crystal & symmetry & system & functional & result & experiment \\
\hline
intermetallic CaPd$_{4}$Ga$_{2}$Al(10-10) & R-3m & 3.7 Å thick film & r²SCAN+D3(BJ) & work function 3.44 eV & - \\
FeCo5Al4 & - & (110) film, about 8 Å thick & GGA-PBEsol & lattice constant a 3.993 Å; lattice constant b 14.09 Å; mean distance to the nearest neighbour 2.395 Å; height between the outermost atoms 6.247 Å & - \\
lithium barium arsenide (Li$_{2}$BaAs$_{2}$) & I4/mmm & - & MS2 & calculated band gap 0.40 eV & - \\
titanium nickel silicide (Ti$_{3}$Ni$_{2}$Si$_{4}$) & C2/m & (001) surface plane, 20.4 Å thick film & r²SCAN+rVV10 & density of states within about 0.2 eV of the Fermi level 0.492 states/eV per atom & - \\
SrBiO$_{2}$Br & P2$_{1}$/m & - & MACE-MPA-0 (machine-learned potential) & volume 23.7 Å³ per atom & SrBiO2Br (Cmcm): volume = 20.88 Å³/atom (diffraction) \\
AuOCl (gold oxychloride) & R-3 & neutral $\mathrm{Cl_{Au}}$, 36-site supercell & HSE & mean outward shift of the defect site's first shell of neighbours -0.034 Å; largest shift of a host atom 0.174 Å & - \\
InGa$_{3}$PAs$_{3}$ & P3m1 & $\mathrm{Te_{P}}$, substitution level 1/4 & r²SCAN & lattice constant a 4.091 Å; lattice constant c 13.38 Å; mean distance from the doped site to its 4 nearest neighbours 2.771 Å; change in volume per atom 3.191 % & - \\
La4Te3S & R-3m & (11-20) surface, 10.9 Å film & N12 & density of states within about 0.2 eV of the Fermi level 1.335 states/eV per atom & - \\